| Formula | Space group | System | Method | Remark | Calculated bandgap [eV] | lab value |
|---|---|---|---|---|---|---|
| MoSSe | P3m1 | +1% equibiaxial strain in (0001) | LDA | - | 0.18 | MoSSe (P3m1): optical gap 1.78 eV (film, 1 layer, 0 K, photoluminescence of the neutral exciton) |
| ordered AlAs0.75Sb0.25 | Amm2 | - | PBE0 | - | 2.22 | - |
| AuAgPb6 | R-3m | - | LAK | - | 0.00 | - |
| Ga2AlP3 | P3m1 | (0001)-plane biaxial strain: +2%, cell clamped out of plane | GW (G0W0 from LDA) | - | 2.11 | - |
| ordered Sc0.8In0.2N | R-3m | - | GGA-PBEsol | - | 0.38 | - |
| WRuIr2 | Pmm2 | - | GGA-PBEsol | - | 0.00 | - |
| ordered Zn0.25Cd0.75Te | P-43m | - | HSE03 | - | 1.72 | - |
| Ruddlesden-Popper Ba2SnO4 | I4/mmm | - | HSE06@PBE | - | 4.34 | - |
| HfSn3S8 | P-4m2 | under 4.5 GPa | HSE03 | - | 0.20 | - |
| SnTeO4 | Cmmm | - | LDA | - | 0.62 | - |
| ordered GaSe0.5S0.5 | P-6m2 | - | HSE06@PBE | - | 1.80 | - |
| MgCd2Se3 | P3m1 | P3m1 site ordering, fraction of unlike pairs = 17% | GGA-PBEsol | - | 0.73 | - |
| HgGaSSe | - | atomically thin sheet, biaxial strain ε∥ = -1% | GGA-PBE | - | 0.00 | - |
| RbBF4 | P4/mbm | - | GGA-PBE | - | 6.00 | - |
| 4H-SiC | P63mc | +1.5% biaxial strain in the (0001) plane | HSE06@PBE | - | 3.13 | unstrained SiC (4H, P63mc): band gap 3.23 eV (approximate) |
| rock-salt chromium nitride | - | uniaxial [111] strain of -1% | GGA-PBE | not the ground state | 0.00 | - |
| KAu3S2 | C2/m | - | HSE06@PBE | - | 2.03 | - |
| silicon disulfide | P21/c | - | PBEsol0 | - | 4.58 | - |
| ordered Hf0.5Zr0.5S1.5Se0.5 | P3m1 | +3.6% equibiaxial strain in (0001) | HSE06@PBE | - | 1.73 | - |
| reidite (ZrSiO4) | I41/a | -1% biaxial strain in the (001) plane | HSE06@PBE | - | 6.37 | unstrained ZrSiO4 (amorphous): band gap 6.0 eV |
| antimony selenide | Pnma | uniaxial [010] strain of +3% | r2SCAN+rVV10 | - | 0.86 | unstrained Sb2Se3 (orthorhombic, Pnma): band gap 1.2 eV (0 K, approximate) |
| NaPtInPb | F-43m | - | SCAN | - | 0.00 | - |
| gallium nitride | Fmm2 | - | TASK | - | 1.96 | GaN (wurtzite, P63mc): band gap 3.39 eV (298 K) |
| Cs2AgYCl6 | Fm-3m | +4.5% uniaxial strain along [001] | r²SCAN | - | 4.21 | - |